Compound; Space group; System; Functional; Remark; Result; lab value
sodium cadmium tin sulfide Na2CdSnS4; No. 82; under +3.38% shear between [110] and [001]; HISS; -; calculated bandgap energy 3.48 eV; -
CsLiSnBr4Cl2; C2; -1% biaxial strain in the (001) plane; SG4; -; V/N 35.4 Å^3/atom; -
Sr3Sc2O6; I4/mmm; -; DFT (PBEsol); without LO-TO splitting; highest optical phonon frequency at Γ 675 cm⁻¹; -
Ni4Sn5Ge3; P-43m; +2.4% uniaxial strain along [001]; r²SCAN+SOC; -; "E_strain 4.081 meV/atom; tension-positive uniaxial stress 3.017 GPa"; -
SrAu5; F-43m; -; r2SCAN meta-GGA; -; V/N 20.5 Å^3/atom; SrAu5 (P6/mmm): volume 21.10 Å³/atom (diffraction)
zirconium niobium selenide ZrNbSe4; No. 10; -; vdW-DF-cx; -; calculated bandgap energy 0.00 eV; -
GeHfPZr; No. 160; -; DFT (PBEsol); -; "density of states within about 0.2 eV of the Fermi energy 0.745 states/eV per atom; average Fermi velocity 3.372 10⁵ m/s; Hill-averaged shear modulus G_H 39.75 GPa; aggregate Young's modulus Y (VRH) 108.3 GPa; single-crystal elastic constant C11 147.0 GPa; single-crystal elastic constant C12 112.8 GPa"; -
Cr-Rh compound CrRh; No. 51; -; HSE06 hybrid DFT; without LO-TO splitting; highest optical phonon frequency at Γ 269 cm⁻¹; -
Mg-Hf-Cu-Ga compound MgHfCu2Ga2; No. 164; -; PET-OMAD-S (machine-learned potential); -; lowest Γ-point phonon frequency excluding acoustic modes (imaginary reported as negative) 64.12 cm⁻¹; -
yttrium cobalt platinum boride Y2CoPtB; No. 123; ε_biax = -1.5% in the (110) plane; HSE06 hybrid DFT; -; "density of states within about 0.2 eV of the Fermi energy 0.404 states/eV per atom; E_strain 5.981 meV/atom; average in-plane normal stress (+ tensile, − compressive) -3.482 GPa"; -
anatase TiO2; I41/amd; +0.8% uniaxial strain along [001]; GFN1-xTB (tight binding); -; V/N 10.2 Å^3/atom; unstrained TiO2 (I41/amd): volume 11.37 Å³/atom (298 K, diffraction)
cesium silver gold telluride Cs2AgAuTe2; No. 187; under uniaxial strain of +1% in the [0001] direction; BEEF-vdW; without LO-TO splitting; highest optical phonon frequency at Γ 117 cm⁻¹; -
hafnium tantalum carbide Hf3TaC4; No. 47; -; r²SCAN-L; doubtful: it includes the strain energy of another functional's geometry; ΔE_f -1.05 eV per atom; -
Mg-Sc-Sn compound Mg2ScSn; No. 123; -; HSE06 hybrid DFT; -; V/N 21.7 Å^3/atom; -
Cu5ZnSe; P4/mmm; -; TM; -; ΔE_f 0.01 eV per atom; -
LuO6SbTi; No. 149; -; DFT (PBEsol); -; V/N 12.1 Å^3/atom; -
LaYCuZn; F-43m; on the lattice of LaYAgZn; PET-OMat-S (machine-learned potential); without LO-TO splitting; highest optical phonon frequency at Γ 119 cm⁻¹; -
Ta-Nb-Co compound TaNb5Co2; No. 139; -; PBEsol+SOC; -; calculated bandgap energy 0.00 eV; -
yttrium niobium nitride Y3NbN4; No. 65; -; r2SCAN meta-GGA; -; ΔE_f -1.75 eV per atom; -
ZnO; F-43m; -1.2% uniaxial strain along [001]; r2SCAN meta-GGA; -; lowest Γ-point phonon frequency excluding acoustic modes (imaginary reported as negative) 385.5 cm⁻¹; -
zinc-blende ZnTe; -; -; PET-OMat-S (machine-learned potential); without LO-TO splitting; highest optical phonon frequency at Γ 166 cm⁻¹; highest zone-centre phonon 176.8 cm⁻¹ (inelastic neutron scattering at room temperature)
Y2PdAg; P4/mmm; -2% biaxial strain in the (110) plane; DFT (PBEsol); -; lowest Γ-point phonon frequency excluding acoustic modes (imaginary reported as negative) 79.66 cm⁻¹; -
Ta-W-Mo compound Ta2W2Mo; No. 107; under uniaxial strain of +3% in the [100] direction; DFT (PBEsol); -; lowest Γ-point phonon frequency excluding acoustic modes (imaginary reported as negative) 94.24 cm⁻¹; -
YRhCoP2; I-4m2; -; r2SCAN meta-GGA; not the ground state; ΔE_f -1.10 eV per atom; -